First-principles data

[LDA] AgNiF₄ (Cmmm): largest spin moment on one atom = 1.078 μB
[GGA-PBEsol] MgCuF4 (Cmmm): magnetic moment = 0.17 μB per atom
[HSEsol] GeSc₃SbSe₇ (P3m1): theoretical band gap = 0.92 eV
[GGA-PBE] ScIrPd (Imma): volume = 17.1 Å³ per atom
[GGA-PBE] ZrWMo₂N₄ (P2/m) (remark: doubtful: it includes the strain energy of another functional's geometry): formation energy = -0.67 eV per atom
[revTPSS] cubic perovskite CaRuO₃, same cell size and shape as SrRuO₃: magnetic moment = 0.42 μB per atom
[PET-OMAD-S+D3(BJ) (machine-learned potential)] MgCd₂ZnSe₄ (I4̄): formation energy = -0.68 eV per atom
[GGA-PBEsol] Ga₄AlAs₅ (Imm2), uniaxial [100] strain of -0.75%: hole mass (harmonic mean over directions) = 0.100 m_e, energy relative to the unstrained cell = 0.453 meV/atom, uniaxial stress, positive in tension = -0.832 GPa
[GGA-PBE] PbSiCSn (R3m): density of states within about 0.2 eV of the Fermi level = 0.299 states/eV per atom
[GGA-PBE] Rh2O3(II)-type In₂O₃, ε_biax = +0.5% in the (001) plane: theoretical band gap = 0.71 eV; vs experiment: unstrained In2O3 (Ia-3): band gap 2.61 eV
[LDA] BAlP₂ (R3m): electron effective mass = 0.32 electron masses
[rSCAN] MoReS₄, two-dimensional crystal: work function = 4.68 eV
[r²SCAN] Sb₂S₃, two-dimensional crystal: electron affinity = 5.14 eV
[BLYP] K2BrI (P4/mmm): bulk modulus = 12 GPa
[RPBE] Hf₃Si₃N₈ (R3), same cell size and shape as Ge₃Si₃N₈: theoretical band gap = 2.12 eV
[SevenNet-l3i5 (machine-learned potential)] Ge₈S₃Se₂Te₃ (C2/m) (remark: without LO-TO splitting): highest zone-center phonon = 214 cm⁻¹
[PBE+D3(BJ)] SnCuO2 (P4/nmm): density = 6.177 g/cm³, mean distance to the nearest neighbour = 2.024 Å, lattice constant a = 3.826 Å, lattice constant c = 7.868 Å, mean distance from the Cu site to its 4 nearest neighbours = 1.953 Å
[GFN1-xTB (tight binding)] Ge₃Si₂C (P3m1): volume = 19.9 Å³ per atom
[PET-OMat-S (machine-learned potential)] In₅PAs₂Sb₂ (Cm): volume = 31.6 Å³ per atom
[GGA-PBEsol] ZrTi₃Si₃Ge (Pm), -4.5% biaxial (001) strain at constant perpendicular cell length (remark: doubtful): energy relative to the unstrained cell = 79.20 meV/atom
[MACE-MPA-0 (machine-learned potential)] Sr₃HfMoO₇ (I4mm): lowest optical phonon at the zone centre (negative if imaginary) = 31.83 cm⁻¹
[HSE06@PBE] SnGeSSe (P21/m), -1% biaxial strain in the (001) plane: theoretical band gap = 0.80 eV
[r²SCAN] Pd₄Ni₃ (R3̄m), spins antiparallel between neighbouring (112̄0) planes (remark: doubtful: it includes the strain energy of another functional's geometry): energy relative to the ferromagnetic start = 86.15 meV per Ni atom
[PBE+D3(BJ)] Hf₂SSe₃ (P3m1): density = 7.360 g/cm³, mean distance to the nearest neighbour = 2.623 Å, lattice constant a = 3.686 Å, lattice constant c = 12.00 Å, mean distance from the Hf site to its 6 nearest neighbours = 2.634 Å
[GGA-PBE] SnPb3Se4 (Cmmm): longest distance from Se to its first shell of neighbours = 3.118 Å
[GGA-PBE] Ta₃WC₂N₂ (Cm), ε_biax = -2.4% in the (100) plane: volume = 10.6 Å³ per atom
[LDA] SnGe (R3̄m), +3% biaxial (0001) strain at constant perpendicular cell length: density of states within about 0.2 eV of the Fermi level = 0.155 states/eV per atom, mean Fermi velocity = 4.976 10⁵ m/s, energy relative to the unstrained cell = 18.14 meV/atom, mean in-plane stress, positive in tension = 3.248 GPa
[MACE-MPA-0 (machine-learned potential)] MgCuO₂ (Cm): volume = 12.0 Å³ per atom
[WC] NiO (R-3m): volume = 8.8 Å³ per atom; vs experiment: NiO (Fm-3m): volume 9.11 Å³/atom (diffraction)
[PBE+D3(BJ)] HP3-SiS₂, +1.5% biaxial (001) strain at constant perpendicular cell length: theoretical band gap = 2.90 eV
[LDA] Au₄InAg (R3): density of states within about 0.2 eV of the Fermi level = 0.305 states/eV per atom
[HSE03] BaBi₂Te₄, two-dimensional crystal, same cell size and shape as PbBi₂Te₄: theoretical band gap = 1.70 eV